## KLu$_{2}$F$_{7}$ (#65)
DFT-r2SCAN results
net spin moment: 0.00 μ_B/atom

## KPt$_{2}$Te$_{2}$ (#194)
DFT-r2SCAN results
ΔE$_{f}$: -0.58 eV/atom

## Tl$_{3}$BO$_{3}$ (thallium(I) orthoborate) (#176)
DFT-r2SCAN results
DOS effective mass of electrons m$_{de}$: 0.39 m₀
smallest principal value of the conduction-band effective mass tensor: 0.35 m₀
m*$_{e}$ along the heaviest axis: 0.49 m₀
energy separation to the next conduction band at the CBM: 0.25 eV
m*$_{DOS}$,h: 2.63 m₀
effective hole mass m$_{h}$* along the direction of smallest mass: 1.22 m₀

## TlH$_{2}$PO$_{3}$ (thallium(I) dihydrogen phosphite) (#1)
r2SCAN+rVV10 results
ΔE$_{f}$: -1.43 eV/atom

## PtHg (#123)
DFT-PBEsol results
electron–phonon coupling constant times mean square phonon energy: 15 meV²
electron-phonon-coupling-weighted log-average phonon energy: 8.5 meV
thermodynamic critical field H$_{c}$ at 0 K: 0 mT

## TiB (Pnma)
DFT-PBEsol results
temperature coefficient of resistivity (TCR) due to electron-phonon scattering at 300 K: 0.47 % per K

## Zn$_{7}$Se$_{5}$Br$_{4}$ (#119)
r2SCAN+rVV10 results
density ρ: 4.92 g/cm3
energy relative to the most stable decomposition products: 4 meV/atom
crystal binding energy relative to isolated atoms: 2.84 eV/atom

## Ca$_{2}$InS$_{2}$Br$_{3}$ (#12)
DFT-r2SCAN results
ΔE$_{f}$: -1.81 eV/atom

## fluorite-type SrCl2 (Fm-3m)
r2SCAN+D3 results
density ρ: 3.13 g/cm3
energy relative to the most stable decomposition products: -272 meV/atom
experiment: density = 3.094 g/cm³

## Y$_{3}$Au$_{3}$Sb$_{4}$ (#220)
a learned potential, at 300 K with vibrations, on a structure that the potential relaxed and DFT didn't results
V(300 K) from an ML potential including phonons: 23.71 A^3/atom
experiment: volume = 23.66 Å³/atom (diffraction)

## Hg$_{3}$SnF$_{6}$ (#12)
r2SCAN with independent particles and HSE06's gap, where absorption reaches 1 per μm results
remark: by direct transitions alone, 0.36 eV above the indirect gap
photon energy at which the absorption coefficient reaches 1 μm⁻¹: 3.18 eV

## Cs3NaTe2 (Cmcm), element: Cs
PBEsol, harmonic results
one-dimensional root mean square displacement of cesium atoms at 298 K (PBEsol): 0.198 angstrom

## CuScS2 (P3m1)
r2SCAN+D4 results
smallest separation ΔE$_{min}$ to the next band for near-edge hole states: 0.00 eV
effective hole mass m$_{h}$* along the direction of smallest mass: 0.73 m₀
maximum eigenvalue of the hole effective-mass tensor: 0.88 m₀
separation ΔE between the top valence band and the next lower band at the hole band edge: 0.00 eV
limited electron DOS mass: 2.17 m₀

## Na$_{2}$CrH$_{2}$F$_{8}$ (#12)
r2SCAN+U results
remark: the magnetic order is undecided
net spin moment: 0.15 μ_B/atom

## NaRh$_{2}$As$_{2}$ (#139), element: Na
PET-MAD, harmonic, on a structure that the potential relaxed and DFT didn't results
lowest Γ-point optical phonon frequency from a machine-learned potential (negative if imaginary): 108 cm-1
highest zone-centre mode wavenumber from an ML force field neglecting LO/TO splitting: 254 cm-1
lowest cell-doubling zone-boundary phonon frequency (MLIP, imaginary modes shown as negative): 13 cm-1
frequency of the most unstable phonon mode with a machine-learned interatomic potential (negative, or 0 if all modes are stable): 0 cm-1
highest phonon wavenumber calculated with a machine-learning force field: 263 cm-1
average vibrational frequency calculated with a machine-learned force field: 156 cm-1

## NpCl$_{4}$ (neptunium(IV) chloride) (#141)
r2SCAN+rVV10 results
maximum atomic magnetic moment μ$_{max}$: 2.87 μB
μ$_{0M}$: 0.27 T
energy by which FM order is favored over the best competing order: 1 meV per magnetic atom

## W$_{4}$Tc (#87)
DFT-PBE results
density ρ: 17.49 g/cm3
energy relative to the most stable decomposition products: 37 meV/atom
crystal binding energy relative to isolated atoms: 8.06 eV/atom
electronic density of states at the Fermi level N(E$_{F}$): 0.72 per eV per atom

## Li$_{4}$AgH$_{3}$ (#166)
optB86b-vdW results
V/N: 10.2 A^3/atom

## SbI$_{3}$ (antimony(III) iodide) (#194)
r2SCAN+D4 results
density ρ: 4.24 g/cm3
energy relative to the most stable decomposition products: 146 meV/atom
experiment: SbI3 (R-3): density = 4.85 g/cm³ (299 K)

## PtGe (platinum monogermanide) (#194)
r2SCAN, for the best-conducting or the mean polarisation results
remark: above a zero of ε1 at 3.71 eV that is too damped to count
energy ħω_pl of the lowest plasma resonance (highest-conductivity or mean polarisation): 17.76 eV

## K$_{4}$CaZnSe$_{4}$ (#23)
DFT-r2SCAN results
calculated Kane energy at the minimum direct band gap: 1.82 eV

## TaPt$_{2}$ (#63)
DFT-PBEsol results
intrinsic (phonon-limited) resistivity along the easy transport direction at 300 K: 19.04 μΩ·cm
electrical resistivity anisotropy ratio (max/min): 1.61
resistivity of a square wire of width 8 nm at 300 K: 36.6 μΩ·cm

## ThIrGa (P-62m)
DFT-r2SCAN results
solar absorptivity of a planar surface: 44 %
plasmonic figure of merit −ε′/ε″ at 800 nm: 0.00
R at 800 nm: 55 %
visible light transmittance of a film 10 nm thick: 26 %

## sulvanite Cu$_{3}$NbTe$_{4}$ (#215), temperature: 600, bands: hse06, doping: 21
Boltzmann transport at a constant relaxation time (r2SCAN's bands fitted to HSE06's, with spin-orbit coupling) results
CRTA Seebeck coefficient α at an n-type doping level of 10²¹ cm⁻³ and 600 K: -119 μV K⁻¹
electron conductivity effective mass at n = 10²¹ cm⁻³ and 600 K: 1.36 m₀
Fermi surface complexity factor at an electron concentration of 10²¹ cm⁻³ and 600 K: 2.1
peak thermoelectric power factor (PF) for electrons at 600 K with a constant relaxation time of 10 fs: 31.6 μW/(cm K²)
best-axis power factor S²σ at optimal electron doping at 600 K for a relaxation time of 10 fs: 31.6 μW/(cm K²)
ratio of the maximum n-type power factor along the best axis to the worst-axis power factor at the same carrier concentration and 600 K: 1.0

## Na$_{2}$AuAs (#63)
DFT-r2SCAN results
calculated energy gap: 0.59 eV

## Ba3Hf2O7 (I4/mmm)
DFT-r2SCAN results
V/N: 15.8 A^3/atom

## La$_{4}$NpS$_{5}$ (#87)
DFT-r2SCAN results
calculated energy gap: 0.00 eV

## AgSbS$_{2}$ (silver antimony disulfide) (#227)
r2SCAN+rVV10 results
maximum eigenvalue of the hole effective-mass tensor: 0.39 m₀
separation ΔE between the top valence band and the next lower band at the hole band edge: 0.00 eV
minimum energy separation to the next conduction band for states near the CBM: 0.03 eV
smallest separation ΔE$_{min}$ to the next band for near-edge hole states: 0.00 eV
max(m$_{e}$*, m$_{h}$*) over all directions: 0.39 m₀

## Si5N7 (P-1)
DFT-r2SCAN results
TDDFT reflectance at 58.4 nm: 30.9 %
TDDFT reflectance at 30.4 nm: 0.98 %
absorption length at 58.4 nm (TDDFT): 6.2 nm
absorption length at 30.4 nm (TDDFT): 28.4 nm

## BiTaO$_{4}$ (bismuth orthotantalate) (#13), temperature: 300
Boltzmann equation in PBEsol results
mean phonon contribution to the thermal conductivity κ$_{ph}$ (300 K, PBEsol): 2.52 W/m-K

## YNi$_{2}$P$_{2}$ (#139)
DFT-r2SCAN results
density ρ: 6.40 g/cm3
energy relative to the most stable decomposition products: -9 meV/atom
crystal binding energy relative to isolated atoms: 5.13 eV/atom
electronic density of states at the Fermi level N(E$_{F}$): 0.30 per eV per atom

## Ti$_{4}$MoSb (#123)
DFT-r2SCAN results
energy relative to the most stable decomposition products: 123 meV/atom
electronic density of states at the Fermi level N(E$_{F}$): 1.13 per eV per atom